First-principles data

MnGa2Al6 (space group P-62m), P-62m order with 67% unlike pairs by DFT-HSE06 (remark: not the ground state; doubtful: it includes the strain energy of another functional's geometry) => heat of formation 0.24 eV/atom
monoclinic Al$_{3}$GaInSb$_{7}$Y$_{2}$ (space group No. 8) by DFT-PBEsol => heat of formation -0.23 eV/atom
tetragonal titanium iron palladium antimonide (Ti$_{2}$FePdSb$_{2}$) (space group No. 122), external pressure of 2.5 GPa by DFT-HSE06 => calculated electronic band gap 1.16 eV
orthorhombic tungsten dioxide (space group No. 61) by DFT-PBEsol => V/N 11.0 Å^3/atom [experiment: WO2 (P21/c): volume = 11.09 Å³/atom (diffraction)]